DFT results

## ordered Cd₀.₂₅Zn₀.₇₅O (P4̄3m), lattice parameters set to MgZn₃O₄ values
r²SCANh results
calculated smallest direct gap: 1.666 eV
lab value: Cd0.25Zn0.75O (alloy, P63mc): band gap 2.46 eV (film, near-band-edge luminescence)

## ordered Mg₀.₅Cd₀.₅O (R3m), (0001) in-plane biaxial strain of +1.2%
HSE06 hybrid DFT results
calculated band gap: 2.2 eV

## V3Nb (P4/mmm)
SevenNet-l3i5 (machine-learned potential) results
shear modulus (Hill average): 40.75 GPa
Young's modulus (Hill average): 113.7 GPa
elastic constant C11: 230.6 GPa
elastic constant C12: 164.9 GPa
elastic constant C13: 143.4 GPa
elastic constant C33: 254.1 GPa

## Ta2Hf5 (I4/mmm)
PET-OMAD-S (machine-learned potential) results
shear modulus (Hill average): 28.40 GPa
Young's modulus (Hill average): 77.77 GPa
elastic constant C11: 134.2 GPa
elastic constant C12: 88.04 GPa
elastic constant C13: 83.48 GPa
elastic constant C33: 116.8 GPa

## MnCaSe2 (R-3m)
r2SCAN meta-GGA results
remark: not the ground state
formation energy: -1.6 eV per atom

## Al₄Sr (I4/mmm)
HSE06 hybrid DFT results
volume: 22 Å³ per atom

## InAsO₄ (Cmcm)
PBE0 results
calculated smallest direct gap: 4.312 eV

## Cs₂SiCl₅I (I4mm)
DFT (PBEsol) results
static dielectric constant: 7

## In₂TeMoO₈ (Cmmm)
r²SCAN+D3(BJ) results
volume: 12 Å³ per atom

## InAuNi (Imma), ε = +3% along [010], all other strain components zero
BLYP results
density of states within about 0.2 eV of the Fermi level: 0.357 states/eV per atom
energy relative to the unstrained cell: 4.886 meV/atom
uniaxial stress, positive in tension: 2.571 GPa

## SnIn₂ZnN₄ (I4̄)
DFT (PBEsol) results
elastic constant C44: 87.95 GPa
Poisson's ratio (Hill average): 0.318
longitudinal speed of sound in a polycrystal: 5.698 km/s
transverse speed of sound in a polycrystal: 2.943 km/s
elastic Debye temperature: 403.1 K

## MgAgLa₂ (Amm2)
HSE06 hybrid DFT results
calculated band gap: 0.0 eV